HSE06 run on Hf1 S2 in P63/mmc finished: calculated band gap = 1.0 eV; vs experimental value: Hf1 S2 (1T, CdI2-type, P-3m1): band gap = 1.99 eV (300 K, optical absorption)
r2SCAN run on BaAc2Ge2O8 in R-3m finished: calculated band gap = 4.9 eV
HSE06 run on KAgF2 in P4/mmm finished: calculated band gap = 3.3 eV
r2SCAN run on rhodarsenide (Rh2As) finished: calculated band gap = 0.0 eV
GW (G0W0@r²SCAN) run on Br1 Lu1 S1 in Pmmn finished: calculated band gap = 4.6 eV
r²SCAN+rVV10 run on Ag1 B1 K2 Se4 in P-1 finished: calculated band gap = 1.5 eV
r²SCAN+rVV10 run on Cl6 Cs2 In1 Sb1 in Fm-3m finished: calculated band gap = 0.5 eV
r2SCAN run on Co1 Ge2 Lu1 in Cmcm finished: calculated band gap = 0.0 eV
r²SCANh run on Li1 P2 Rb2 Y1 in P-4m2 finished: calculated band gap = 2.6 eV
HSE06 run on Be3 N2 in R3m finished: calculated band gap = 4.0 eV; vs experimental value: Be3 N2 (Ia-3): band gap = 3.8 eV (film, ellipsometry)
HSE06 run on Al1 Cu3 S3 in R-3 finished: calculated band gap = 1.7 eV
r2SCAN run on Li3 Sn1 in Fm-3m finished: calculated band gap = 0.0 eV
HSE06 run on Ba1 O3 Zr1 in Imma finished: calculated band gap = 4.7 eV; vs experimental value: Ba1 O3 Zr1 (cubic perovskite, Pm-3m): band gap = 5.33 eV
r²SCAN+rVV10 run on K1 N2 Ni6 in Fd-3m finished: calculated band gap = 0.0 eV
DD-r²SCANH with spin-orbit coupling run on F5 Na4 Tl1 in R-3m finished: calculated band gap = 3.8 eV
HSE06 run on Cs1 I3 Nb1 in P63/mmc finished: calculated band gap = 2.2 eV
HSE06 run on Bi1 F1 Hg1 O1 Se1 in P4/nmm finished: calculated band gap = 2.1 eV
DD-r²SCANH with spin-orbit coupling run on Ag1 Cu1 S3 Si1 in Cc finished: calculated band gap = 2.8 eV
DD-r²SCANH run on H7 P3 Si4 in R3 finished: calculated band gap = 4.7 eV
HSEsol run on Mg1 S2 in Pnnm finished: calculated band gap = 3.0 eV
GW (G0W0@r²SCAN) run on Na1 Se4 Tl2 V1 in I-42m, start: r²SCAN finished: calculated band gap = 2.2 eV
HSE06 run on ordered Ga0.25Al0.75N in Pmn21 finished: calculated band gap = 5.0 eV; vs experimental value: Ga0.25Al0.75N (alloy, wurtzite, P63mc): band gap = 5.25 eV (film, 300 K, deep-UV photoluminescence)
PBE run on Li1 Sn3 Ti5 in P-62m finished: calculated band gap = 0.0 eV
DD-r²SCANH run on KPO3 in R3m finished: calculated band gap = 9.7 eV